Within DFT-PBEsol, In2O3 (indium oxide) (space group C2/m) is found to have a cell volume per atom of 13 A^3/atom. In the lab, In2O3 (R-3c) shows a volume of 12.61 Å³/atom (diffraction). Within CHGNet 0.3.0 (machine-learned potential), Pr2PdO4 (praseodymium palladium oxide) (space group I4/mmm) is found to have a polycrystalline shear modulus in the Voigt-Reuss-Hill approximation of 23.86 GPa, an E_Hill of 67.11 GPa, a stiffness matrix element C11 of 186.4 GPa, a stiffness matrix element C12 of 158.9 GPa, a stiffness matrix element C13 of 72.75 GPa and a stiffness matrix element C33 of 142.6 GPa. Within vdW-DF-C09, PbSnNb2O6 (lead tin niobium oxide) (space group P4/mmm) is found to have a density of states within about 0.2 eV of the Fermi energy of 0.410 states/eV per atom. Within rev-vdW-DF2, ZrSSe (space group R3m) (in the unit cell of SnSSe) is found to have a calculated electronic band gap of 0.2 eV. When ZrSSe (P-3m1) is measured, the band gap is 1.46 eV (single crystal, n-type, approximate). Within DFT-PBE, CaBi2SnO6 (space group R-3) (+1.5% biaxial strain in the (0001) plane) (remark: doubtful) is found to have a directionally averaged hole effective mass (harmonic mean) of 3.410 m0. Within hybrid DFT (HSE06), a freestanding sheet of MgO (magnesium oxide) is found to have an electron affinity (EA) of 1.7 eV. 3R-MoS2 (space group R3m) (+0.5% biaxial strain in the (0001) plane) was studied in DFT-PBE, where its directionally averaged hole effective mass (harmonic mean) equals 0.656 m0. Experiment gives unstrained MoS2 (2H, P63/mmc) a hole mass of 0.8 m_e (in the basal plane, 20 K, ARPES). TiSiC2 (space group P3m1) was studied in PET-OMat-S+D3(BJ) (machine-learned potential), where its stiffness matrix element C44 equals 28.13 GPa, its ν_VRH equals 0.338, its longitudinal wave velocity of the polycrystalline aggregate equals 8.698 km s⁻¹, its transverse sound velocity vt of the polycrystalline aggregate equals 4.304 km s⁻¹ and its θD from elastic constants equals 636.0 K. Within PET-OMAD-S (machine-learned potential), Na2HfMoO6 (sodium hafnium molybdenum oxide) (space group R3) is found to have a lowest optical-branch frequency at the BZ center (negative for an imaginary mode) of 73.66 cm-1. Within DFT (LDA), Ag3CuI4 (silver copper iodide) (space group R-3m) is found to have an enthalpy of formation of -0.3 eV per atom. In2NSb (space group R-3m) was studied in PET-OMat-S (machine-learned potential) (remark: doubtful: it relaxed to a cell whose proportions differ from the given one's by over 8%), where its enthalpy of formation equals 0.3 eV per atom. the Al-Cu compound Al2Cu (space group C2/m) ((001) biaxial strain, ε = +1%) was studied in DFT (r2SCAN), where its lattice parameter along the a axis equals 13.95 Å, its length of lattice vector b equals 2.799 Å, its c-axis lattice parameter equals 4.601 Å, its density equals 4.558 g cm⁻³, its avg. NN distance rNN equals 2.622 Å and its min. Al–1NN distance equals 2.614 Å. When unstrained Al2Cu (θ, I4/mcm) is measured, the density is 4.36 g/cm³. Within DFT-PBE, Ge3N4 (space group I-43d) is found to have an ε(0) of 12. Experiment gives Ge3N4 (phase not stated) a static permittivity of 6.5 (film). Within DFT (r2SCAN), a freestanding sheet of ZrTe5 (zirconium telluride) (+2.4% in-plane biaxial strain) is found to have an avg. NN distance rNN of 2.899 Å, a vertical height h between the lowest and highest atoms of 5.397 Å, a min. Zr–1NN distance of 2.997 Å and a d_max from Zr to its first coordination shell of 3.043 Å. Within DFT (LDA), antiperovskite Ca3SnO (+2.4% [001]/[110] shear strain) is found to have a strain-induced change in total energy of 2.161 meV per atom and a shear component of the stress tensor of 1.388 GPa. Sc2InGaO6 (scandium indium gallium oxide) (space group Cm) was studied in DFT-PBE, where its cell volume per atom equals 13 A^3/atom. Within DFT (r2SCAN), CdBe4S3Se2 (space group R3m) is found to have a lowest optical-branch frequency at the BZ center (negative for an imaginary mode) of 46.32 cm-1, an average high-frequency dielectric constant of 5.398, a long-wavelength refractive index n∞ averaged over polarisation directions of 2.323 and a birefringence (ne − no) of 0.073. Within MACE-MPA-0+D3(BJ) (machine-learned potential), InGa5P3As3 (space group Pm) (+3% uniaxial strain parallel to [001]) is found to have a strain-induced change in total energy of 6.000 meV per atom and a uniaxial stress (+ tensile, − compressive) of 2.812 GPa. TiO2 (titanium oxide) (space group P42/nmc) was studied in LAK, where its cell volume per atom equals 10 A^3/atom. When TiO2 (P42/mnm) is measured, the volume is 10.41 Å³/atom (diffraction). the Fe-Zn-Sn compound Fe6ZnSn (space group P2/m) was studied in DFT-PBE, where its density equals 8.040 g cm⁻³, its avg. NN distance rNN equals 2.480 Å, its lattice parameter along the a axis equals 2.682 Å, its length of lattice vector b equals 7.970 Å, its c-axis lattice parameter equals 5.175 Å and its β angle of the conventional unit cell equals 104.2 deg. Within DFT-PBE, Li2MnCoAs2 (space group P-4m2) (-1.2% biaxial strain in the (001) plane) (remark: doubtful) is found to have an ε⊥ (normal to the (001) plane) of 0.952 %. In4BrClI2 (space group Cm) was studied in hybrid DFT (HSE06), where its calculated direct gap Eg,dir equals 1.432 eV. Within DFT-PBEsol, K3Mo2O7I (space group P63/mmc) (remark: doubtful) is found to have an effective mass of electrons of 3.94 m0. Within rev-vdW-DF2, a freestanding sheet of SnGeSeTe is found to have a lattice parameter along the a axis of 4.201 Å, a length of lattice vector b of 4.589 Å, an avg. NN distance rNN of 2.728 Å and a vertical height h between the lowest and highest atoms of 8.734 Å. Pb2ZnS2Se (space group P3m1) was studied in PET-OMAD-S (machine-learned potential), where its cell volume per atom equals 23 A^3/atom. Within DFT-PBE, Mg3GaN (magnesium gallium nitride) (space group Pm-3m) is found to have an incompressibility of 72 GPa. Within DFT-PBE, the Pt-In-Al compound Pt5InAl (space group P4/mmm) is found to have a lowest optical-branch frequency at the BZ center (negative for an imaginary mode) of 58.15 cm-1. cubic BaFeO3 (space group Pm-3m) was studied in PW91, where its density of states within about 0.2 eV of the Fermi energy equals 0.215 states/eV per atom, its electron spin polarization in an energy window around EF equals -14.18 % and its maximum local spin moment equals 2.896 Bohr magnetons. Within DFT-PBE, YScGaN3 (yttrium scandium gallium nitride) (space group P3m1) (in the unit cell of YScInN3) is found to have an avg. NN distance rNN of 2.316 Å and a mean distance between the gallium site and the 6 closest atoms of 2.303 Å. Pb2BiTaO6 (lead bismuth tantalum oxide) (space group R-3) was studied in DFT-PBEsol, where its effective mass of electrons equals 0.69 m0. Ta (space group Im-3m) was studied in PET-OMAD-S (machine-learned potential), where its polycrystalline shear modulus in the Voigt-Reuss-Hill approximation equals 25.75 GPa, its E_Hill equals 73.69 GPa, its stiffness matrix element C11 equals 205.3 GPa, its stiffness matrix element C12 equals 163.4 GPa and its stiffness matrix element C44 equals 29.54 GPa. Measurements on it find a shear modulus of 70 GPa, a Young's modulus of 190 GPa, a C11 of 267 GPa (bcc), a C12 of 161 GPa (bcc, single crystal, 298 K) and a C44 of 82.5 GPa (at 25 °C, by ultrasonic pulse superposition, on a single crystal). HgCd5Se5Te (space group Cm) was studied in HSE06@PBE, where its calculated electronic band gap equals 0.9 eV.